B3N2P (100) surface [I-4m2], 6.9 Å film | r2SCAN | calculated smallest direct gap 1.076 eV
USeO5 [P21/m] | HSE06+D3(BJ) | calculated smallest direct gap 4.130 eV | hole mass (harmonic mean over directions) 2.758 m_e
Zr3Hf2Se10 [C2/m], 2D form, 2 layers | LDA | calculated smallest direct gap 0.384 eV
α-magnesium sesquicarbide (001) surface, 7.4 Å film | MS-PBEl | calculated smallest direct gap 1.400 eV
Ga5AlN3As3 [P31m], (10-10) surface, 10.7 Å film | HISS | calculated smallest direct gap 0.947 eV
SrSbS2I (110) surface [P21/m], 12.6 Å film | HISS (remark: doubtful: the cells may differ in a second way, such as a distortion that only some of them made, so their differences needn't come from the stated change) | calculated smallest direct gap 3.128 eV
Ga2PAs [P21/m] | HSE06 | calculated smallest direct gap 1.090 eV; vs measured: GaP0.5As0.5 (alloy, F-43m): smallest direct gap 2.04 eV (polycrystal, 1e+17 carriers per cm³, 300 K, electroreflectance)
KO3I [P21/m] | HSE06@PBE | calculated smallest direct gap 4.135 eV; vs measured: KO3I (P1): optical gap 4.02 eV (single crystal, 298 K, optical absorption edge)
Ca4PbTe5 [I4/mmm], (100) surface, 4.5 Å film | HSE06 | calculated smallest direct gap 2.527 eV
Al2In3AsSb4 (100) surface [I-4m2], 8.9 Å film | WC | calculated smallest direct gap 0.594 eV
Al4PAsSb2 [P3m1] | EV93 | calculated smallest direct gap 0.632 eV
ZnMgSe2 (110) surface [I-42d], 6.2 Å film | r2SCAN | calculated smallest direct gap 2.895 eV
Bi2BaO4 [R-3m], 2D form, 2 layers | PBEsol | calculated smallest direct gap 2.579 eV
Ba2Cu2Cd2S5 [C2/m], (100) surface, 19.9 Å film | HSE06 | calculated smallest direct gap 2.208 eV; vs measured: bulk Ba2Cu2Cd2S5 (C2/m): band gap 2.21 eV (UV-vis diffuse reflectance)
IrKS2 [R-3m] | HSE06 | calculated smallest direct gap 2.494 eV
Ga4InPAs4 (010) surface [Imm2], 8.1 Å film | mTASK | calculated smallest direct gap 1.997 eV
Mg2SeTe (11-20) surface [R-3m], 12.1 Å film | HISS | calculated smallest direct gap 1.934 eV
hexagonal BaBr2 [P-62m], (10-10) surface, 14.6 Å film | GW (G0W0@r²SCAN) | calculated smallest direct gap 6.531 eV
ZnCdS2 (110) surface [I-42d], 4.0 Å film | vdW-DF-cx | calculated smallest direct gap 2.715 eV
BeLiN (001) surface [P21/c], 9.4 Å film | PBEsol+D3(BJ) | calculated smallest direct gap 1.876 eV
BaH4O2Br2 (001) surface [C2/c], 11.4 Å film | HSE12s | calculated smallest direct gap 5.660 eV
Zn3Mg2STe4 (11-20) surface [R3m], 8.6 Å film | r2SCAN | calculated smallest direct gap 2.532 eV
SrNaAs (110) surface [F-43m], 7.6 Å film | optB88-vdW | calculated smallest direct gap 0.651 eV
Sc5Y2N7 [C2/m] | r²SCAN+SOC | calculated smallest direct gap 0.922 eV
Li2SnF6 (lithium hexafluorostannate) [P42/mnm], (001) facet, 18.4 Å film | LAK | calculated smallest direct gap 6.338 eV
perovskite YGaO3 [Pnma], (100) surface, 11.1 Å film | HSE06 | calculated smallest direct gap 4.363 eV
SrGeSe3 (001) surface [C2/m], 4.7 Å film | HSE06 | calculated smallest direct gap 3.057 eV
SnMgCs2Te4 (100) surface [I-42m], 9.0 Å film | N12-SX | calculated smallest direct gap 2.423 eV
ZnMgSi2O6 (001) surface [C2/c], 7.4 Å film | PBEsol | calculated smallest direct gap 2.711 eV
Cd2ZnS2Te [Cm], (010) surface, 6.2 Å film | HSE06 | calculated smallest direct gap 2.657 eV
Hf2TiS4Se2 [C2/m] | HSE12s (remark: doubtful: the run may have ended in a false, metastable or unconverged electronic or spin state) | calculated smallest direct gap 1.237 eV
Zn3Hg2Se2Te3 (11-20) surface [R3m], 6.5 Å film | BEEF-vdW | calculated smallest direct gap 1.123 eV